Simulation summary

Rb2O8IBr (I-4m2), at 2.5 GPa
functional: HSE06+BSE
E_b (lowest direct exciton): 2.827 eV
lowest dipole-allowed exciton energy: 3.173 eV

La2BiTe (Pmmn)
functional: HSE
mean density of states in a window of roughly ±0.4 eV centred on E_F: 0.410 states/eV per atom

monoclinic O1 Ta6 (C2/m)
functional: r²SCAN
atomic volume: 16.4 A^3/atom

trigonal Al2 O6 Te1 (P-31m), -1.5% biaxial strain in the (11-20) plane
functional: DFT-LDA
calculated minimum direct energy gap: 2.146 eV

tetragonal Al1 In1 S4 Sr1 (P4/nbm), on the lattice of SrGaAlS4
functional: GW (G₀W₀@r2SCAN)
calculated minimum direct energy gap: 4.713 eV

ScNi2Ga (Cmcm)
functional: MACE-MPA-0 (machine-learned potential)
atomic volume: 14.6 A^3/atom
experiment: ScNi2Ga (Fm-3m): volume = 13.67 Å³/atom (diffraction)

rhombohedral F6 Mo1 Sr1 (R-3m)
functional: r²SCAN
calculated band gap: 0.00 eV

tetragonal Ag1 Cr1 Li1 O4 (I-4)
functional: PET-OMAD-S (machine-learned potential)
atomic volume: 14.3 A^3/atom